[r2SCAN] TiWTaC3 (C2/m, monoclinic) (remark: doubtful: it includes the strain energy of another functional's geometry): relative energy vs. Imm2 ordering = 3.613 meV/atom
[PBEsol] InAl2As3 (C222, orthorhombic): formation energy from the elements = -0.35 eV/atom
[PET-OMAD-S (machine-learned potential)] CdBe4S5 (R3m, rhombohedral): VRH shear modulus G = 45.24 GPa, E_Hill = 114.6 GPa, elastic constant C11 = 137.9 GPa, elastic constant C12 = 48.09 GPa, elastic constant C13 = 43.19 GPa, elastic constant C33 = 197.2 GPa
[PBEsol] ZnSe (P6_422, hexagonal): volume = 20.2 A^3/atom; vs observed: ZnSe (F-43m): volume 22.76 Å³/atom (diffraction)
[SevenNet-l3i5 (machine-learned potential)] Pt10In2CSe (Pmmm) (remark: without LO-TO splitting): ω_max(Γ) = 265 cm⁻¹
[PBE] Mg3PAs (Cmme), -3% biaxial strain in the (100) plane: theoretical direct gap Eg,dir = 0.857 eV
[MACE-MPA-0 (machine-learned potential)] Zr2N2O (Pm): formation energy from the elements = -2.05 eV/atom
[PW91] ordered Ga0.75Al0.25P (Amm2, orthorhombic): orientationally averaged effective hole mass (harmonic average) = 0.226 m_e
[PBEsol] ordered TaSi0.5Ge0.5 (Pmmm, orthorhombic): density = 12.06 g cm⁻³, ⟨dNN⟩ = 2.603 Å, lattice parameter a = 3.526 Å, lattice constant b = 3.829 Å, c lattice constant = 4.717 Å, ⟨dNN⟩ (Ta site, 12-fold coordination) = 2.862 Å
[PBEsol] sphalerite-type CdTe (remark: without LO-TO splitting): ω_max(Γ) = 143 cm⁻¹; vs observed: highest zone-centre phonon 141 cm⁻¹ (Raman scattering)
[PBEsol] Sc3InO4Se2 (Amm2, orthorhombic): formation energy from the elements = -2.47 eV/atom
[PBEsol] Au3Cu5O4 (C2, monoclinic), at the lattice parameters of In3Cu5O4 (remark: doubtful: the gap is so narrow that the bands may be crossed or inverted): theoretical energy band gap = 0.02 eV
[PBE] TaWCo6 (P-6m2, hexagonal), +0.75% biaxial strain parallel to (0001): theoretical energy band gap = 0.00 eV
[PBEsol] KLaHf2O6 (Amm2), at 8 GPa: electron effective mass m* = 0.54 m_e
[r2SCAN] MoCo (R-3m, rhombohedral): net magnetic moment μ = 0.00 Bohr magnetons per atom
[PBE] CsScMo2O8 (P-3m1, trigonal), +1% [1-100] uniaxial strain (remark: doubtful): orientationally averaged effective hole mass (harmonic average) = 3.573 m_e